Simulation summary

In the lab, ZnF2 (P42/mnm) shows a band gap of 7.0 eV. rutile ZnF2 (space group P42/mnm) was studied in HSE, where its calculated smallest direct gap equals 6.066 eV. Experimentally, unstrained SiC (3C, F-43m) has a smallest direct gap of 6.0 eV (298 K). 3C-carborundum (-3.6% biaxial strain in the (001) plane, other dimensions held) was studied in GFN1-xTB (tight binding), where its calculated smallest direct gap equals 3.911 eV. Within LDA, tetragonal KNa$_{2}$CuO$_{2}$ (space group No. 107) (at 12 GPa) is found to have a calculated smallest direct gap of 2.322 eV. Experimentally, NaCl (Fm-3m) has a band gap of 8.5 eV (NaCl structure, approximate value). Within HSE06@PBE, NaCl (table salt) is found to have a calculated smallest direct gap of 6.473 eV. When unstrained BaSe (NaCl type, Fm-3m) is measured, the smallest direct gap is 3.66 eV (single crystal, 2 K, direct gap at X point). Within PBE0, rock salt barium monoselenide (-1% uniaxial strain along [111]) is found to have a calculated smallest direct gap of 3.777 eV. 2H-MoSSe (+2% biaxial strain in the (0001) plane) was studied in GW (G₀W₀@PBEsol), where its calculated smallest direct gap equals 1.802 eV. In experiments on AlAs (F-43m), the smallest direct gap is 3.1 eV. AlAs (aluminium arsenide) was studied in HSE06@PBE, where its calculated smallest direct gap equals 2.781 eV. When BP (F-43m) is measured, the smallest direct gap is 4.25 eV (film, photo- and electroreflectance). Within GGA-PBE, c-boron monophosphide (-1.5% biaxial strain in the (001) plane) is found to have a calculated smallest direct gap of 3.341 eV. Within HSE06@PBE, PbFBr (space group P4/nmm) (on the lattice of PbFCl) is found to have a calculated smallest direct gap of 3.387 eV. Experiment gives PbTe (Fm-3m) a smallest direct gap of 0.32 eV (rocksalt, 300 K, direct). Within GGA-PBEsol, rock salt lead(II) telluride (space group No. 225) is found to have a calculated smallest direct gap of 0.650 eV. When unstrained SrSe (NaCl structure, Fm-3m) is measured, the smallest direct gap is 4.47 eV (2 K, at X). B1 strontium monoselenide (-2.4% biaxial strain in the (001) plane) was studied in mBJ, where its calculated smallest direct gap equals 3.430 eV. Within GGA-PBEsol, orthorhombic Si$_{2}$P$_{2}$O (space group No. 36) is found to have a calculated smallest direct gap of 1.484 eV. Within HSE, antifluorite rubidium sulphide is found to have a calculated smallest direct gap of 3.446 eV. Within GGA-PBEsol, tetragonal CdAs$_{2}$ (cadmium diarsenide) (space group No. 98) (-0.8% biaxial strain in the (001) plane) is found to have a calculated smallest direct gap of 0.779 eV. When In0.5Al0.5N (alloy, wurtzite, P63mc) is measured, the optical gap is 2.56 eV (film, sputtered on sapphire, degenerate n-type 10^20-10^21 cm-3, Burstein-Moss shifted). rhombohedral ordered In$_{0.5}$Al$_{0.5}$N (space group No. 160) (-0.8% biaxial strain in the (0001) plane) was studied in HSE06@PBE, where its calculated smallest direct gap equals 1.907 eV. When unstrained AlSb (zincblende, F-43m) is measured, the smallest direct gap is 2.2 eV (300 K). AlSb (aluminium antimonide) (+4.5% biaxial strain in the (001) plane, other dimensions held) was studied in GW (G₀W₀@LDA), where its calculated smallest direct gap equals 1.141 eV. Within GGA-PBE, Al4SbAs3 (space group I-42m) is found to have a calculated smallest direct gap of 1.117 eV. In the lab, BAs (F-43m) shows a smallest direct gap of 4.12 eV (298 K, ellipsometry). Within HSE, cubic boron monoarsenide (space group No. 216) is found to have a calculated smallest direct gap of 4.139 eV. rock salt magnesium sulphide (-1% biaxial strain in the (001) plane) was studied in HSE06@PBE, where its calculated smallest direct gap equals 5.045 eV. Experiment gives AlH3 (R-3c) at ambient pressure an optical gap of 3.72 eV (powder, UV-vis diffuse reflectance absorption edge). Within GW (G₀W₀@PBE), AlH3 (space group R-3c) (at 15 GPa) is found to have a calculated smallest direct gap of 5.383 eV. Experimentally, unstrained KF (rock-salt, Fm-3m) has a band gap of 11.0 eV (approximate). carobbiite (potassium fluoride) (+1.5% biaxial strain in the (001) plane) was studied in PW91, where its calculated smallest direct gap equals 5.925 eV. trigonal BeHgZnTe$_{3}$ (space group No. 156) was studied in HSE06@PBE, where its calculated smallest direct gap equals 1.395 eV. Within LAK, rhombohedral AlBNAs (space group No. 160) (+2.4% biaxial strain in the (10-10) plane, other dimensions held) is found to have a calculated smallest direct gap of 0.957 eV. Experiment gives BN (hexagonal (layered), P63/mmc) a smallest direct gap of 6.42 eV (film, 300 K, photocurrent excitation spectroscopy). Within PBE0@PBE, orthorhombic BN (boron nitride) (space group No. 42) is found to have a calculated smallest direct gap of 6.631 eV.